1. tetragonal Fe-Co-Ni compound FeCoNi$_2$ (space group P4/mmm, no. 123): MS1 volume 10.8 A^3/atom
2. tetragonal Cr$_4$BC (space group P4/nbm, no. 125), 1/1 superlattice: r²SCAN+rVV10 volume 9.0 A^3/atom
3. orthorhombic ordered Zr$_{0.5}$Ti$_{0.5}$Ge$_2$ (space group Amm2, no. 38): PET-MAD-S 1.6 (machine-learned potential) volume 17.1 A^3/atom
4. tetragonal stannous tungstate (SnWO$_4$) (space group I4$_1$md, no. 109): CHGNet 0.3.0 (machine-learned potential) volume 12.6 A^3/atom; vs experimental value: SnWO4 (Pnna): volume 13.65 Å³/atom (diffraction)
5. HfBiSb (space group P4/nmm), 1 + 1 superlattice: DFT-HSE06 volume 25.7 A^3/atom
6. Ti2RuIr (space group Fm-3m): SevenNet-l3i5 (machine-learned potential) volume 14.9 A^3/atom
7. tetragonal ZrTaV$_2$GeSi (space group P4mm, no. 99), 1/1 superlattice: DFT-r2SCAN volume 15.7 A^3/atom
8. orthorhombic VWC$_2$ (vanadium tungsten carbide) (space group Imm2, no. 44): PET-OMat-S (machine-learned potential) volume 9.9 A^3/atom
9. fluorite-type stannic oxide: PET-OMat-S (machine-learned potential) volume 11.4 A^3/atom; vs experimental value: SnO2 (P42/mnm): volume 11.97 Å³/atom (diffraction)
10. HfZrZnN (space group C2/m), 2 + 2 superlattice: PET-OMat-S (machine-learned potential) volume 15.5 A^3/atom
11. tetragonal USbTe (space group P4/nmm, no. 129): DFT-PBEsol volume 26.5 A^3/atom; vs experimental value: volume 28.15 Å³/atom (diffraction)
12. ScHBr2 (space group P63/mmc): PET-OMAD-S+D3(BJ) (machine-learned potential) volume 17.8 A^3/atom